orthorhombic Rh3Cu5 (No. 65) / PBEsol (remark: doubtful) / magnetic moment 0.1 Bohr magnetons per atom
monoclinic La2GaN3 (No. 15) / PET-OMat-S (machine-learned potential) / volume 16 Å3/atom
α-Si3N4 (P31c), Sn substituting for Si (site 2 of 2), 1 in 12 / HSE06 / calculated largest Eg near the Fermi energy 5.378 eV / calculated occupied-unoccupied gap 5.378 eV; vs experiment: undoped Si3N4 (P31c): optical gap 5.6 eV (powder, diffuse reflectance edge)
orthorhombic Pu2Pt (No. 62), (001) facet, 4.6 Å film / PBEsol / ⟨dNN⟩ 2.796 angstrom / slab thickness between the outermost nuclei 2.874 angstrom / shortest interatomic contact 2.796 angstrom
B2 TiRu, yttrium-for-titanium substitution (Y_Ti), 1 in 16 / r2SCAN / substitutional energy 1.9 eV
BeP2 (C2/c), Al substituting for Be (site 1 of 2), 1 in 8 / HSE06 (remark: doubtful: it includes the strain energy of another functional's geometry) / substitutional energy 1.1 eV
hexagonal Y2TeSe (No. 194), iodine-for-selenium substitution (I_Se), 1 in 8 / OFR2 (remark: doubtful: it includes the strain energy of another functional's geometry) / substitutional energy 2.6 eV
orthorhombic Hf2Zr2NbN5 (No. 44) / PBEsol / volume 11 Å3/atom
tetragonal Pd2Ni (No. 139), (001) facet, 5.4 Å film / HSE06 / calculated band-gap energy 0.0 eV
rutile-type ruthenium dioxide / HSE06 / DOS within ~0.4 eV of EF 0.226 states/eV per atom / modulus of rigidity (Hill average) 125.0 GPa / Young's modulus (Voigt–Reuss–Hill average) 329.5 GPa / elastic tensor component C11 362.3 GPa / elastic tensor component C12 282.4 GPa / elastic tensor component C13 214.1 GPa
NbCr2Se6, 2D sheet / r2SCAN / E_vac − EF 5.6 eV
rhombohedral Rb4SeTe (No. 166) / MACE-MPA-0+D3(BJ) (machine-learned potential) / compression modulus 15 GPa
rhombohedral CuPbF6 (No. 148) / HSE06 / magnetic moment 0.1 Bohr magnetons per atom
tetragonal HfCo2B2 (No. 139) / PBEsol / compression modulus 267 GPa
tetragonal HfFeNiSi2 (No. 119), (100) facet, 7.4 Å film / HSE06 / magnetic moment 0.5 Bohr magnetons per atom
monoclinic RuPtO4 (No. 14), neutral nitrogen interstitial (N_i), 24-atom cell / r2SCAN / maximum host-atom displacement 0.978 angstrom
tetragonal TaNi4Al5 (No. 123) / PET-OMat-S (machine-learned potential) / elastic tensor component C44 119.1 GPa / Voigt-Reuss-Hill Poisson ratio ν_VRH 0.294 / longitudinal sound velocity vl (polycrystalline) 6.058 km/s / transverse sound velocity vt of the polycrystalline aggregate 3.271 km/s / elastic Debye temperature θD 463.0 K
rhombohedral MgNi4P2 (No. 166), (11-20) facet, 5.6 Å film / PBEsol / E_vac − EF 4.7 eV
Fe3PtPd2 (Pmmm) / r2SCAN / unit-cell parameter a 2.722 angstrom / b-axis lattice constant 3.726 angstrom / c 8.156 angstrom
monoclinic FePtCuNi2 (No. 6) / EAM (force field) / compression modulus 155 GPa
rhombohedral ZnRhF6 (No. 148) / r2SCAN+rVV10 / largest local spin magnetic moment μ_spin 0.640 μB
Mo3ReS6Se2 (Pmm2) / MS1 / DOS within ~0.4 eV of EF 0.270 states/eV per atom
monoclinic Au2HgSiSSe3 (No. 8) / PBEsol / mean bond length at the Se site for 4-fold coordination 2.610 angstrom
cubic LaFe4Cu3O12 (No. 204), neutral copper vacancy (V_Cu), 40-atom cell / r2SCAN (remark: doubtful) / mean outward displacement of first-shell atoms from the defect site 0.181 angstrom / maximum host-atom displacement 0.181 angstrom